DFT results

Crystal; Symmetry; System; Functional; Remark; Result; lab value
NdC3O6H3; R3m; -; PBEsol; doubtful; N(E) within ~0.4 eV of E_F 0.653 states/eV per atom; -
InP; -; -; r²SCAN+D4; -; "ν_H 0.283; Vickers hardness H_V from an empirical formula 5.270 GPa; polycrystalline longitudinal sound velocity 4.926 km s⁻¹; shear sound speed (polycrystalline) 2.711 km s⁻¹; elastic Debye temperature θ_D 305.7 K"; Poisson's ratio 0.292 (isotropic average of measured elastic constants), hardness 520 kgf/mm² (zincblende), longitudinal speed of sound 5.13 km/s, transverse speed of sound 3.103 km/s (zincblende, 300 K, one of two shear modes), Debye temperature 425 K
Ru2TaW; Pmmm; P = 15 GPa; PBEsol; -; "N(E) within ~0.2 eV of E_F 0.985 states/eV per atom; mean Fermi speed 4.521 10⁵ m/s"; -
Th2Cu; I4/mcm; -; PBEsol; without LO-TO splitting; highest Γ-point phonon frequency 146 1/cm; -
B20 RuGe; P213; -1.5% biaxial strain in the (001) plane; PBEsol; doubtful: the gap is so narrow that the bands may be crossed or inverted; calculated direct band gap 0.215 eV; unstrained RuGe (B20 cubic, P213): band gap 0.15 eV (ceramic, electrical resistivity)
K2CuBiCl6; Fm-3m; -; r²SCAN+D3(BJ); -; direction-averaged hole mass m_h (harmonic mean) 0.514 m0; -
Cd3S4Zn; Cm; ε_[100] = -1.2%, uniaxial; HSE06@PBE; -; calculated band gap 2.25 eV; -
Hg2Na; Fd-3m; in the unit cell of NaAg2; PBEsol; doubtful; N(E) within ~0.2 eV of E_F 0.299 states/eV per atom; -